Computed values

tetragonal Li₄Ni [I4/mmm, no. 139] / DFT-PBEsol / mean atomic volume: 15.1 Å^3/atom
rhombohedral Y₁₀CP [R-3m, no. 166], 2 + 2 superlattice / SevenNet-0 (machine-learned potential) / mean atomic volume: 28.9 Å^3/atom
tetragonal Nb₂Co₂Ga [P4/mbm, no. 127] / MACE-MPA-0 (machine-learned potential) / mean atomic volume: 14.5 Å^3/atom
tetragonal KRbCu₂C₄ [P4/mmm, no. 123], 2 + 2 superlattice / DFT-PBEsol / mean atomic volume: 23.3 Å^3/atom
Ta2SiGe3 [Amm2] / DFT-PBEsol / mean atomic volume: 15.5 Å^3/atom
tetragonal Nb₂Ni₃ [P4/nmm, no. 129] / DFT-r2SCAN / mean atomic volume: 13.5 Å^3/atom
tetragonal zirconium trialuminide / DFT (LDA) / mean atomic volume: 16.5 Å^3/atom; vs experiment: volume = 17.34 Å³/atom (diffraction)
trigonal TiCrMo₂C₂N₂ [P-3m1, no. 164], 2 + 2 superlattice / DFT-r2SCAN / mean atomic volume: 9.7 Å^3/atom
Zn2VSe2S2 [C2], 1 + 1 superlattice / DFT-PBEsol / mean atomic volume: 21.7 Å^3/atom
Nb2AlGa [I-4m2], 1 + 1 superlattice / PET-OMat-S (machine-learned potential) / mean atomic volume: 17.0 Å^3/atom
monoclinic Hf₄Mo [C2/m, no. 12] / DFT-PBEsol / mean atomic volume: 20.1 Å^3/atom
SnWO4 [I41md] / DFT-PBEsol / mean atomic volume: 12.4 Å^3/atom; vs experiment: SnWO4 (Pnna): volume = 13.65 Å³/atom (diffraction)